First-principles data

Formula  Symmetry  Case  Method  Remark  Result  observed
Mg₂S₅SeZn₄  Cm  In substitutional on Zn (site 2 of 4), on 1 of 12 sublattice sites  M06-SX  -  computed widest gap near the Fermi level 2.211 eV; largest spin moment on one atom 0.229 μB  -
Ge₂O₈TaY  I4̄m2  neutral Ge vacancy (site 1 of 2), 36-atom supercell  GW (G0W0 from r2SCAN)  doubtful  computed widest gap near the Fermi level 2.337 eV  -
Mg3V2O8  Cmce  Ag substituting for Mg (site 2 of 2), 1 in 6  HSE06  -  computed widest gap near the Fermi level 2.076 eV; computed gap between filled and empty levels 1.831 eV; net spin moment of the cell 1 μB; largest spin moment on one atom 0.535 μB  undoped Mg3V2O8 (Cmce): optical gap = 3.85 eV (fundamental absorption boundary, optical absorption)
Zn2SSe  Pmm2  P substituting for S (site 1 of 3), 1 in 6  HSE06  doubtful: the k-mesh, or the interpolation on it, may be too coarse  computed widest gap near the Fermi level 2.489 eV  -
CdHgTe₇Zn₅  R3m  -  HSE06  -  computed widest gap near the Fermi level 1.314 eV; computed gap between filled and empty levels 1.314 eV  -
Al₆As₆GaP  R3m  -  HSE06  -  computed widest gap near the Fermi level 2.108 eV; computed gap between filled and empty levels 2.108 eV  -
HgZn2S3  R3  neutral Zn vacancy (site 2 of 2), 24-atom cell  r2SCAN+SOC  -  computed widest gap near the Fermi level 1.356 eV; computed gap between filled and empty levels 0.000 eV  -
3R-CuLaO₂  -  Se substitutional on Cu, on 1 of 8 sublattice sites  HSE06  -  computed widest gap near the Fermi level 2.865 eV; computed gap between filled and empty levels 0.000 eV; net spin moment of the cell 1 μB  -
Ba2HgSb2  Cmc21  -  HSE06  -  computed widest gap near the Fermi level 0.570 eV; computed gap between filled and empty levels 0.570 eV  -
Li₅PS  P4/mmm  -  PBEsol  -  computed widest gap near the Fermi level 1.365 eV; computed gap between filled and empty levels 1.365 eV  -
cadmium silicon phosphide  I4̄2d  Fe substitutional on Cd, on 1 of 10 sublattice sites  SOGGA11  doubtful  computed widest gap near the Fermi level 0.448 eV  undoped CdSiP2 (chalcopyrite, I-42d): band gap = 2.2 eV (298 K)
Cd₅PbS₂Se₄  Cm  neutral Pb self-interstitial, 36-atom supercell  mBJ  -  computed widest gap near the Fermi level 1.082 eV; computed gap between filled and empty levels 1.082 eV  -
PtSe₆Sn₂  P3̄1m  neutral F interstitial, 27-atom supercell  HSE06  -  computed widest gap near the Fermi level 0.847 eV; computed gap between filled and empty levels 0.000 eV  -
Cd3ZnS4  Pm  neutral Cu interstitial, 32-atom cell  HSE06  -  computed widest gap near the Fermi level 1.900 eV; computed gap between filled and empty levels 0.000 eV  -
BaBi₂O₆  Fddd  Mo substitutional on Bi, on 1 of 8 sublattice sites  HSE06  -  computed widest gap near the Fermi level 2.045 eV; computed gap between filled and empty levels 0.000 eV  undoped BaBi2O6 (PbSb2O6 type, P-31m): band gap = 1.93 eV
Cd5Hg3Te8  Cm  Zn substituting for Hg (site 1 of 3), 1 in 6  HISS  -  computed widest gap near the Fermi level 1.157 eV; computed gap between filled and empty levels 1.157 eV  -
rocksalt lead(II) selenide  -  -  HSE06  -  computed widest gap near the Fermi level 0.798 eV; computed gap between filled and empty levels 0.798 eV  band gap = 0.26 eV (NaCl type, at L)
Al₄As₆GaIn  P3m1  neutral Al on the As site (site 2 of 6), 48-atom supercell  HSE06  doubtful  computed widest gap near the Fermi level 0.330 eV; net spin moment of the cell 0.500 μB; largest spin moment on one atom 0.050 μB  -
MgS₃Zn₂  P31m  Cl substitutional on S (next to 4 Zn), on 1 of 18 sublattice sites  HSE06  -  computed widest gap near the Fermi level 3.167 eV; net spin moment of the cell 1 μB; largest spin moment on one atom 0.040 μB  -
cubic hafnium(IV) nitride  I4̄3d  -  r2SCAN0  -  computed widest gap near the Fermi level 2.961 eV; computed gap between filled and empty levels 2.961 eV  band gap = 1.8 eV (at an unstated temperature, by x-ray absorption and emission)
As₆BiK₃Se₁₂  P3̄  neutral Se self-interstitial, 44-atom supercell  DD-PBE0  -  computed widest gap near the Fermi level 2.265 eV; computed gap between filled and empty levels 2.265 eV  -
barium plumbate  Imma  neutral Pb on the Ba site, 30-atom supercell  HSE06  -  computed widest gap near the Fermi level 0.847 eV; computed gap between filled and empty levels 0.847 eV  -
Ca₄SSb₂  I4̄2d  neutral Ca vacancy, 28-atom supercell  HSE06  doubtful: the moment doesn't fit the electron count, so bands are partly filled on this k-mesh  computed widest gap near the Fermi level 1.292 eV; computed gap between filled and empty levels 0.000 eV; net spin moment of the cell 0.779 μB; largest spin moment on one atom 0.248 μB  -
Cs2TiSb2  Ibam  -  PBEsol0  -  computed widest gap near the Fermi level 1.191 eV; computed gap between filled and empty levels 1.191 eV  -
digallium pentatelluride  I4/m  Pd substitutional on Ga, on 1 of 8 sublattice sites  BLYP  -  computed widest gap near the Fermi level 0.688 eV; computed gap between filled and empty levels 0.000 eV  Ga2Te5 (I4/m): smallest direct gap = 1.36 eV (film, optical absorption corrected for scattering)
K2HSBr  P21/m  Ba substituting for K (7-fold site), 1 in 12  SOGGA  doubtful: the moment doesn't fit the electron count, so bands are partly filled on this k-mesh  computed widest gap near the Fermi level 3.254 eV; computed gap between filled and empty levels 0.000 eV  -
tungstic oxide  P4̄2₁m  Zr substitutional on W, on 1 of 8 sublattice sites  HSE06  doubtful: the run may have ended in a false, metastable or unconverged electronic or spin state  computed widest gap near the Fermi level 2.790 eV; computed gap between filled and empty levels 0.000 eV  undoped WO3 (phase not stated): band gap = 2.7 eV (indirect, approximate)
Ag₃PSe₄  Pmn2₁  Sn substitutional on Ag (site 1 of 2), 16.7% Sn doping  PBEsol+D3  -  computed widest gap near the Fermi level 0.439 eV; computed gap between filled and empty levels 0.000 eV  -
Ag₂MnS₄Sn  I4̄  Pb substitutional on Sn, on 1 of 4 sublattice sites  r2SCAN  -  computed widest gap near the Fermi level 0.582 eV; computed gap between filled and empty levels 0.582 eV  undoped Ag2MnS4Sn (monoclinic): band gap = 2.0 eV
dicopper tin trisulfide  Cc  Ni substitutional on Cu (site 2 of 2), on 1 of 12 sublattice sites  r2SCAN0  -  computed widest gap near the Fermi level 1.624 eV; computed gap between filled and empty levels 1.624 eV; net spin moment of the cell 1 μB; largest spin moment on one atom 0.978 μB  -
Ge₄Si₅Sn  Cm  -  HSE06  -  computed widest gap near the Fermi level 0.775 eV; computed gap between filled and empty levels 0.775 eV  -
GeHg₂Te₄  I4̄  Au substitutional on Hg (site 2 of 2), on 1 of 10 sublattice sites  TASK  -  computed widest gap near the Fermi level 0.696 eV; computed gap between filled and empty levels 0.000 eV  undoped GeHg2Te4 (I-4): band gap = 0.4 eV (polycrystal, Goldsmid-Sharp estimate from the measured Seebeck maximum)